Calculated properties

At the r2SCAN+U+rVV10 level, Ni(OH)3 (space group R3) shows a magnetic moment of 0.14 μ_B/atom.

At the r2SCAN level, ScNiC₂ (space group No. 129) shows a magnetic moment of 0.00 μ_B/atom.

At the PBE level, Ca₂La₇Cu₂Sb₉ (space group No. 147) shows a magnetic moment of 0.00 μ_B/atom.

According to r2SCAN, CsSmPb (space group No. 129) (remark: 4f moments left out) has a magnetic moment of 0.00 μ_B/atom.

At the r2SCAN+rVV10 level, AgVP₂Se₆ (space group No. 5) (remark: the magnetic order is undecided) shows a magnetic moment of 0.20 μ_B/atom. Measurements on it find a saturation moment per atom of 0.15 μB (isothermal magnetization).

At the r2SCAN+U level, CrTaV₂O₆ (space group No. 146) shows a magnetic moment of 0.00 μ_B/atom.

At the r2SCAN+rVV10 level, Fe₃PdN (space group No. 221) shows a magnetic moment of 1.75 μ_B/atom.

At the HSEsol level, CsAuTe (space group No. 139) shows a magnetic moment of 0.00 μ_B/atom.

According to r2SCAN+rVV10, Rb₂HfS₃ (space group No. 193) has a magnetic moment of 0.00 μ_B/atom.

According to r2SCAN, Lu₆VSb₂ (space group No. 174) has a magnetic moment of 0.37 μ_B/atom.

At the PBE level, CsHg₄Cl₅ (space group No. 139) shows a magnetic moment of 0.00 μ_B/atom.

At the r2SCAN+rVV10 level, BaSrI₃ (space group No. 36) shows a magnetic moment of 0.00 μ_B/atom.